First-principles data

When GaP (P63mc) is measured, the band gap is 2.19 eV (nanostructure, film, 10 K, photoluminescence excitation). According to WC, wurtzite gallium monophosphide has a computed widest gap near the Fermi level of 1.279 eV and a computed gap between filled and empty levels of 1.279 eV.